compound	symmetry	system	functional	result	measured
CdZnMg₂Te₄	I4̄	-	PBEsol	elastic-constant Debye temperature TD 182.7 K	-
NaMgTeI	P3m1	-	PET-OMAD-S (machine-learned potential)	heat of formation -1.06 eV/atom	-
In₂RhAu	P4/mmm	-	LDA	average volume per atom 17.4 Å3/atom	-
InAlIr₆V₄	I4/mmm	-	PBEsol	speed of sound (shear waves, polycrystal) 2.899 km s⁻¹; elastic-constant Debye temperature TD 399.8 K	-
scandium oxysulphide (Sc₂O₂S)	P3̄m1	-	r²SCAN	average volume per atom 13.6 Å3/atom	Sc2O2S (P63/mmc): volume 13.43 Å³/atom (diffraction)
Ga₆PtNiCo₄	I4/mmm	at a pressure of 15 GPa	HSE06	DOS near EF (about ±0.4 eV) 0.190 states/eV per atom	-
rhombohedral Sb2Te3	R-3m	-	BEEF-vdW	calculated smallest valence-to-conduction band gap at the same k-point 0.249 eV	-
GaZn₃La₄	R3̄m	-	HSE06	heat of formation -0.42 eV/atom	-